Computed values

Co1 Cr13 Ir2 (P4/mmm, tetragonal) (at the lattice parameters of Fe13CoIr2) was studied in MACE-MPA-0 (machine-learned potential), where its polycrystalline shear modulus in the Voigt-Reuss-Hill approximation equals 95.68 GPa, its modulus of elasticity (Hill average) equals 240.5 GPa, its elastic stiffness c11 equals 263.4 GPa, its elastic stiffness c12 equals 116.4 GPa, its elastic stiffness c13 equals 113.0 GPa and its elastic stiffness c33 equals 271.5 GPa.
Within EAM (force field), Co2 Fe9 Pd1 (P4/mmm, tetragonal) is found to have a polycrystalline shear modulus in the Voigt-Reuss-Hill approximation of 73.11 GPa, a modulus of elasticity (Hill average) of 193.3 GPa, an elastic stiffness c11 of 314.4 GPa, an elastic stiffness c12 of 79.10 GPa, an elastic stiffness c13 of 156.6 GPa and an elastic stiffness c33 of 220.6 GPa.
TaP (tantalum monophosphide) (Fm-3m, cubic) was studied in PET-OMAD-S (machine-learned potential), where its polycrystalline shear modulus in the Voigt-Reuss-Hill approximation equals 63.92 GPa, its modulus of elasticity (Hill average) equals 172.9 GPa, its elastic stiffness c11 equals 401.1 GPa, its elastic stiffness c12 equals 92.30 GPa, its elastic stiffness c44 equals 32.01 GPa and its Hill-averaged Poisson ratio equals 0.352.
Within SevenNet-l3i5 (machine-learned potential), Fe4Pt3Ni (I4/mmm) is found to have a polycrystalline shear modulus in the Voigt-Reuss-Hill approximation of 38.07 GPa, a modulus of elasticity (Hill average) of 106.8 GPa, an elastic stiffness c11 of 209.6 GPa, an elastic stiffness c12 of 168.6 GPa, an elastic stiffness c13 of 157.6 GPa and an elastic stiffness c33 of 278.7 GPa.
Within hybrid DFT (HSE06), Mn2 Se1 Te1 (P3m1, trigonal) (at the lattice parameters of Cd2SeTe) is found to have a polycrystalline shear modulus in the Voigt-Reuss-Hill approximation of 15.20 GPa, a modulus of elasticity (Hill average) of 39.31 GPa, an elastic stiffness c11 of 52.94 GPa, an elastic stiffness c12 of 22.59 GPa, an elastic stiffness c13 of 19.19 GPa and an elastic stiffness c33 of 57.65 GPa.
Within BEEF-vdW, γ-germanium(II) selenide (remark: doubtful: it relaxed to a cell whose proportions differ from the given one's by over 8%) is found to have a polycrystalline shear modulus in the Voigt-Reuss-Hill approximation of 11.47 GPa, a modulus of elasticity (Hill average) of 28.84 GPa, an elastic stiffness c11 of 79.91 GPa, an elastic stiffness c12 of 25.56 GPa and an elastic stiffness c13 of 4.64 GPa.
Within PET-OMat-S (machine-learned potential), infinite-layer SrCuO2 (P4/mmm, tetragonal) is found to have a polycrystalline shear modulus in the Voigt-Reuss-Hill approximation of 64.19 GPa, a modulus of elasticity (Hill average) of 161.1 GPa, an elastic stiffness c11 of 233.8 GPa, an elastic stiffness c12 of 118.9 GPa, an elastic stiffness c13 of 38.78 GPa and an elastic stiffness c33 of 165.8 GPa.
Within PET-OMAD-S+D3(BJ) (machine-learned potential), Cl5 K1 Na4 (Immm, orthorhombic) is found to have a polycrystalline shear modulus in the Voigt-Reuss-Hill approximation of 15.31 GPa, a modulus of elasticity (Hill average) of 38.58 GPa, a Hill-averaged Poisson ratio of 0.260, a longitudinal wave velocity of the polycrystalline aggregate of 4.557 km/s, a vt (polycrystal) of 2.596 km/s and a Debye temperature derived from elastic moduli of 304.1 K.
LiAgPbN2 (P-4m2) was studied in DFT-PBEsol, where its polycrystalline shear modulus in the Voigt-Reuss-Hill approximation equals 34.69 GPa, its modulus of elasticity (Hill average) equals 91.58 GPa, its elastic stiffness c11 equals 141.6 GPa, its elastic stiffness c12 equals 86.83 GPa, its elastic stiffness c13 equals 54.12 GPa and its elastic stiffness c33 equals 108.8 GPa.
Ba1 Hf1 Na1 Nb1 O6 (F-43m, cubic) was studied in SevenNet-0 (machine-learned potential), where its polycrystalline shear modulus in the Voigt-Reuss-Hill approximation equals 80.72 GPa, its modulus of elasticity (Hill average) equals 208.8 GPa, its elastic stiffness c11 equals 330.5 GPa, its elastic stiffness c12 equals 86.91 GPa, its elastic stiffness c44 equals 60.94 GPa and its Hill-averaged Poisson ratio equals 0.293.
Al6 In2 Mn1 (P-62c, hexagonal) was studied in SevenNet-l3i5 (machine-learned potential), where its polycrystalline shear modulus in the Voigt-Reuss-Hill approximation equals 8.96 GPa, its modulus of elasticity (Hill average) equals 25.38 GPa, its elastic stiffness c11 equals 50.09 GPa, its elastic stiffness c12 equals 42.85 GPa, its elastic stiffness c13 equals 46.14 GPa and its elastic stiffness c33 equals 116.2 GPa.
Cu2 K1 Na1 S2 (Pnnm, orthorhombic) was studied in PET-OMat-S (machine-learned potential), where its polycrystalline shear modulus in the Voigt-Reuss-Hill approximation equals 25.16 GPa, its modulus of elasticity (Hill average) equals 63.65 GPa, its highest Γ-point phonon frequency of the simulation cell equals 313.4 1/cm, its relative energy vs. Imm2 ordering equals -0.848 meV/atom, its Hill-averaged Poisson ratio equals 0.265 and its longitudinal wave velocity of the polycrystalline aggregate equals 4.771 km/s.
Within PET-OMat-S (machine-learned potential), B1 Mg2 N3 Zn1 (P6_3/mmc, hexagonal) is found to have a polycrystalline shear modulus in the Voigt-Reuss-Hill approximation of 42.24 GPa, a modulus of elasticity (Hill average) of 112.2 GPa, an elastic stiffness c11 of 178.0 GPa, an elastic stiffness c12 of 88.70 GPa, an elastic stiffness c13 of 52.31 GPa and an elastic stiffness c33 of 241.5 GPa.
Within PET-OMat-S (machine-learned potential), In3Cu2Co2Sb3 (P3m1) is found to have a polycrystalline shear modulus in the Voigt-Reuss-Hill approximation of 27.96 GPa, a modulus of elasticity (Hill average) of 74.36 GPa, an elastic stiffness c11 of 109.6 GPa, an elastic stiffness c12 of 62.47 GPa, an elastic stiffness c13 of 56.21 GPa and an elastic stiffness c33 of 90.31 GPa.
Co1 Cr1 P1 Pt4 (P4/mmm, tetragonal) was studied in PET-OMat-S (machine-learned potential), where its polycrystalline shear modulus in the Voigt-Reuss-Hill approximation equals 76.35 GPa, its modulus of elasticity (Hill average) equals 201.5 GPa, its elastic stiffness c11 equals 288.2 GPa, its elastic stiffness c12 equals 186.0 GPa, its elastic stiffness c13 equals 117.9 GPa and its elastic stiffness c33 equals 268.4 GPa.
Co2 Pd1 Si3 Ti3 (Amm2, orthorhombic) was studied in MACE-MPA-0 (machine-learned potential), where its polycrystalline shear modulus in the Voigt-Reuss-Hill approximation equals 83.29 GPa, its modulus of elasticity (Hill average) equals 217.3 GPa, its Hill-averaged Poisson ratio equals 0.305, its longitudinal wave velocity of the polycrystalline aggregate equals 6.955 km/s, its vt (polycrystal) equals 3.686 km/s and its Debye temperature derived from elastic moduli equals 513.7 K.
Within MACE-MPA-0 (machine-learned potential), C4 Mo1 W2 Zr1 (C2/m, monoclinic) is found to have a polycrystalline shear modulus in the Voigt-Reuss-Hill approximation of 142.9 GPa, a modulus of elasticity (Hill average) of 366.9 GPa, a Hill-averaged Poisson ratio of 0.284, a longitudinal wave velocity of the polycrystalline aggregate of 6.466 km/s, a vt (polycrystal) of 3.553 km/s and a Debye temperature derived from elastic moduli of 529.3 K.
Co9 Fe1 Ti2 (P4/mmm, tetragonal) was studied in PET-OMat-S (machine-learned potential), where its polycrystalline shear modulus in the Voigt-Reuss-Hill approximation equals 77.62 GPa, its modulus of elasticity (Hill average) equals 199.4 GPa, its elastic stiffness c11 equals 212.1 GPa, its elastic stiffness c12 equals 130.1 GPa, its elastic stiffness c13 equals 126.2 GPa and its elastic stiffness c33 equals 199.9 GPa.
Within PET-OMat-S (machine-learned potential), Ga3Al2P4Sb (Cm) is found to have a polycrystalline shear modulus in the Voigt-Reuss-Hill approximation of 41.19 GPa, a modulus of elasticity (Hill average) of 103.1 GPa, a Hill-averaged Poisson ratio of 0.251, a Vickers hardness (empirical model) of 6.220 GPa, a longitudinal wave velocity of the polycrystalline aggregate of 5.736 km/s and a vt (polycrystal) of 3.306 km/s.
Experimentally, Se (amorphous) at ambient pressure has a Young's modulus of 10 GPa and a Poisson's ratio of 0.322 (293 K). Experimentally, Se (trigonal gray, P3121) at ambient pressure has a shear modulus of 6.6 GPa (polycrystal). Se (Pm-3m) (at 1.5 GPa) was studied in PET-OMat-S (machine-learned potential), where its polycrystalline shear modulus in the Voigt-Reuss-Hill approximation equals 3.13 GPa, its modulus of elasticity (Hill average) equals 9.24 GPa, its elastic stiffness c11 equals 65.48 GPa, its elastic stiffness c12 equals 60.31 GPa, its elastic stiffness c44 equals 3.56 GPa and its Hill-averaged Poisson ratio equals 0.475.
Cr5 Nb1 (Cmmm, orthorhombic) was studied in SevenNet-l3i5 (machine-learned potential), where its polycrystalline shear modulus in the Voigt-Reuss-Hill approximation equals 40.18 GPa, its modulus of elasticity (Hill average) equals 112.9 GPa, its Hill-averaged Poisson ratio equals 0.405, its longitudinal wave velocity of the polycrystalline aggregate equals 5.748 km/s, its vt (polycrystal) equals 2.298 km/s and its Debye temperature derived from elastic moduli equals 331.0 K.
Within MACE-MPA-0 (machine-learned potential), O9 Pb1 Ta7 (P4/mmm, tetragonal) is found to have a polycrystalline shear modulus in the Voigt-Reuss-Hill approximation of 74.65 GPa, a modulus of elasticity (Hill average) of 199.2 GPa, an elastic stiffness c11 of 358.4 GPa, an elastic stiffness c12 of 148.4 GPa, an elastic stiffness c13 of 140.6 GPa and an elastic stiffness c33 of 256.9 GPa.
Ni1 Rh4 Sn3 Sr2 (P-4m2, tetragonal) was studied in MACE-MPA-0 (machine-learned potential), where its polycrystalline shear modulus in the Voigt-Reuss-Hill approximation equals 18.94 GPa, its modulus of elasticity (Hill average) equals 52.61 GPa, its elastic stiffness c11 equals 102.3 GPa, its elastic stiffness c12 equals 50.47 GPa, its elastic stiffness c13 equals 77.39 GPa and its elastic stiffness c33 equals 120.9 GPa.
Fe1 Mg5 Y3 (P-62m, hexagonal) was studied in SevenNet-l3i5 (machine-learned potential) (remark: not the ground state; doubtful: it relaxed to a cell whose proportions differ from the given one's by over 8%), where its polycrystalline shear modulus in the Voigt-Reuss-Hill approximation equals 17.30 GPa, its modulus of elasticity (Hill average) equals 46.07 GPa, its elastic stiffness c11 equals 63.75 GPa, its elastic stiffness c12 equals 33.41 GPa, its elastic stiffness c13 equals 38.71 GPa and its elastic stiffness c33 equals 61.44 GPa.
Within DFT (r2SCAN), H4 Ni1 Rb2 (I4/mmm, tetragonal) is found to have a polycrystalline shear modulus in the Voigt-Reuss-Hill approximation of 7.24 GPa, a modulus of elasticity (Hill average) of 18.80 GPa, an elastic stiffness c11 of 22.65 GPa, an elastic stiffness c12 of 10.82 GPa and an elastic stiffness c13 of 10.73 GPa.
Mg2 S1 Se1 (P3m1, trigonal) was studied in SevenNet-l3i5 (machine-learned potential), where its polycrystalline shear modulus in the Voigt-Reuss-Hill approximation equals 17.69 GPa, its modulus of elasticity (Hill average) equals 47.44 GPa, its elastic stiffness c11 equals 75.88 GPa, its elastic stiffness c12 equals 40.96 GPa, its elastic stiffness c13 equals 33.98 GPa and its elastic stiffness c33 equals 78.01 GPa.
In the lab, CrI2 (Cmc21) shows an ordered moment of 2.95 μB (for Cr, 8 K, time-of-flight neutron powder diffraction). Within rVV10, CrI2 (Cmc21) is found to have a polycrystalline shear modulus in the Voigt-Reuss-Hill approximation of 9.97 GPa, a modulus of elasticity (Hill average) of 25.45 GPa, a highest spin moment of any atom of 3.766 Bohr magnetons and a Hill-averaged Poisson ratio of 0.276.
Within PET-MAD-S 1.6 (machine-learned potential), Al1 K1 Se2 (I4/mcm, tetragonal) is found to have a polycrystalline shear modulus in the Voigt-Reuss-Hill approximation of 19.28 GPa, a modulus of elasticity (Hill average) of 46.97 GPa, an elastic stiffness c11 of 47.32 GPa, an elastic stiffness c12 of 15.27 GPa, an elastic stiffness c13 of 9.93 GPa and an elastic stiffness c33 of 92.52 GPa.
Within PET-OMAD-S (machine-learned potential), C1 Ge3 Si2 Sn2 (Cmm2, orthorhombic) is found to have a polycrystalline shear modulus in the Voigt-Reuss-Hill approximation of 37.11 GPa, a modulus of elasticity (Hill average) of 95.82 GPa, a Hill-averaged Poisson ratio of 0.291, a Vickers hardness (empirical model) of 5.603 GPa, a longitudinal wave velocity of the polycrystalline aggregate of 4.949 km/s and a vt (polycrystal) of 2.687 km/s.
Within PET-OMat-S (machine-learned potential), Cd4 Mg1 S3 Te2 (R3m, rhombohedral) is found to have a polycrystalline shear modulus in the Voigt-Reuss-Hill approximation of 14.61 GPa, a modulus of elasticity (Hill average) of 39.38 GPa, an elastic stiffness c11 of 64.20 GPa, an elastic stiffness c12 of 34.42 GPa, an elastic stiffness c13 of 29.12 GPa and an elastic stiffness c33 of 74.96 GPa.
Ag4 Mo1 Ni3 (R3m, rhombohedral) was studied in EAM (force field), where its polycrystalline shear modulus in the Voigt-Reuss-Hill approximation equals 38.20 GPa, its modulus of elasticity (Hill average) equals 103.7 GPa, its elastic stiffness c11 equals 182.5 GPa, its elastic stiffness c12 equals 94.15 GPa, its elastic stiffness c13 equals 83.13 GPa and its elastic stiffness c33 equals 210.1 GPa.
Within DFT (r2SCAN), Cd2HgS3 (Cc) is found to have a polycrystalline shear modulus in the Voigt-Reuss-Hill approximation of 16.28 GPa, a modulus of elasticity (Hill average) of 44.81 GPa, a Hill-averaged Poisson ratio of 0.377, a longitudinal wave velocity of the polycrystalline aggregate of 3.826 km/s and a vt (polycrystal) of 1.702 km/s.